According to G0W0 and the Wannier-Mott model, for the lowest exciton, which may be dark or indirect, chalcopyrite magnesium silicon diphosphide (r2SCAN-optimized structure) (remark: with the binding by the Wannier–Mott model) has a calculated optical bandgap of 2.30 eV. When it is measured, the band gap is 2.34 eV (chalcopyrite, UV-vis-NIR transmittance).
According to vdW-DF-cx, pyrochlore lanthanum zirconium oxide has an elastic constant C33 of 275 GPa, an elastic constant C44 of 91.0 GPa and an elastic constant C66 of 91.0 GPa.
According to r2SCAN+rVV10, D03 Fe3Ga in Fm-3m, no. 225 has an E_form of -0.1 eV per atom.
According to PBE0, EuIG (Eu3Fe5O12) in Ia-3d, no. 230 has a calculated E_g (direct) of 3.76 eV.